Calculated properties

NaCoAs [P4/nmm, tetragonal] / DFT (LDA) / calculated electronic band gap: 0.00 eV
ScGaO3 [P63cm, hexagonal] / DFT (r2SCAN) / crystal density: 4.97 g cm⁻³ / E_compound − E_competing phases: -1 meV per atom / E_coh: 6.05 eV per atom
Mg2CdTe3 [Cc, monoclinic] / DD-r2SCANH with spin-orbit coupling / calculated electronic band gap: 3.04 eV
alpha-gallia / r2SCAN+U / magnetization M: 0.00 μB per atom
Ni2Sb3 [P63/mmc, hexagonal] / DFT (r2SCAN) / crystal density: 8.09 g cm⁻³ / E_compound − E_competing phases: 67 meV per atom / E_coh: 3.54 eV per atom / DOS(E_F): 0.40 per eV per atom
PrRuSn [Pnma, orthorhombic] / DFT (r2SCAN) (remark: 4f moments left out) / magnetization M: 0.00 μB per atom
Cu2AlSe3 [Cc, monoclinic] / DFT (r2SCAN) / cell volume per atom: 21.2 A^3/atom
Er4GeS2 [Cmcm, orthorhombic] / DFT (r2SCAN) / bulk modulus B_0: 89 GPa
ScFe3Si2 (11-22) [P6/mmm, hexagonal] / DFT (r2SCAN) / vacuum work function: 4.14 eV
Ag2MgSiTe4 [I-4] / hybrid DFT (HSE06) / calculated minimum direct band gap: 1.78 eV / bandgap calculated with spin–orbit coupling (SOC): 1.56 eV
ordered Zr0.25Ti0.75As [P3m1, trigonal] / DFT (r2SCAN) / E_form: -1.12 eV per atom
Sc2Ti2O7 [Fd-3m, cubic] / the Bethe-Salpeter equation (on r2SCAN's bands) / S_1 exciton binding energy (BSE): 0.320 eV / E(first bright exciton) − E(S_1): 0.000 meV / energy difference ΔE between the first non-dark singlet state and the lowest singlet state: 0.000 meV / total oscillator strength of the first bright excitonic transition: 0.39 per nm³ / oscillator strength of the first bright exciton along its strongest polarization direction: 0.39 per nm³ / exciton singlet–triplet splitting: 48.4 meV
Sr3Ga2P4 [C2/c, monoclinic] / hybrid DFT (HSE06) / calculated electronic band gap: 1.76 eV
Th3Ge2 [P4/mbm, tetragonal] / r2SCAN+rVV10 / cell volume per atom: 26.3 A^3/atom [experiment: volume 26.51 Å³/atom (diffraction)]
SrCaAl2Si2N6 [P1, triclinic] / DFT (r2SCAN) / bulk modulus B_0: 175 GPa
NbSb2AsO8 [Pc], no spin / r2SCAN+rVV10 / E_form: -1.85 eV per atom
Mn2Pd4AlSn (11-20) [R-3m, rhombohedral] / DFT (r2SCAN) / vacuum work function: 4.48 eV
V3MoO6 (0001) [R3, rhombohedral] / DFT (r2SCAN) / surface energy σ: 1.65 J m-2
Zn3SeS2 [Imm2, orthorhombic] / DFT (r2SCAN) / bulk modulus B_0: 74 GPa
CaBiTaO5 [Pbca, orthorhombic] / MPB, on r2SCAN with the gap of HSE06 / lower wavelength bound of a waveguide's anomalous-dispersion regime: 645 nm
barium superoxide [C2/c, monoclinic] / r2SCAN+rVV10 / crystal density: 4.75 g cm⁻³ / E_compound − E_competing phases: 47 meV per atom / E_coh: 4.00 eV per atom / DOS(E_F): 0.41 per eV per atom
CsCrN2 (111) [Fd-3m, cubic] / DFT (r2SCAN) / surface energy σ: 0.55 J m-2
ScTi2N3 [Immm] / DFT (r2SCAN) / E_form: -1.98 eV per atom
Ba2NbVO6 [I4/mmm, tetragonal] / DFT (r2SCAN) / E_form: -3.13 eV per atom